Computed values

Formula	Symmetry	System	measured	Functional	Remark	top zone-centre optical mode [cm^-1]
β-HfMo2O8	-	uniaxial strain ∥ [100]: +3%, transverse dimensions constant	-	HSE	without LO-TO splitting	1067
Cu2In	Cmcm, orthorhombic	-	-	r²SCAN	without LO-TO splitting	215
CoPtSi4	P4/mmm, tetragonal	-	-	BEEF-vdW	without LO-TO splitting	388
AlLa2Mg	Fm-3m, cubic	using the MgY2Al cell parameters	-	r²SCAN	without LO-TO splitting	246
CsRbGeCl4	I4mm	-	-	r²SCAN	without LO-TO splitting	209
orthorhombic CuO2Sr	-	-	highest zone-centre phonon 580 cm⁻¹ (single crystal, polarized far-infrared reflectivity fit)	HSE	without LO-TO splitting	585
InLuNb2O8	Cm, monoclinic	-	-	SevenNet-l3i5 (machine-learned potential)	without LO-TO splitting	871
InAl4AsSb4	R3m	+1.5% uniaxial strain along [11-20]	-	GGA-PBEsol	without LO-TO splitting	347
At2Cs2K2O	I4/mmm, tetragonal	using the Cs2Rb2OAt2 cell parameters	-	r2SCAN+D3(BJ)	without LO-TO splitting	276
InScSe2	P6_3/mmc, hexagonal	using the ScInS2 cell parameters	-	MACE-MPA-0 (machine-learned potential)	without LO-TO splitting	285
CaO3	Aea2	-	-	GGA-PBEsol	without LO-TO splitting	917
ordered Mg0.5Zn0.25Cd0.25Se	Cm, monoclinic	(010) plane strained biaxially by +3%, remaining dimensions unchanged	-	r²SCAN	without LO-TO splitting	275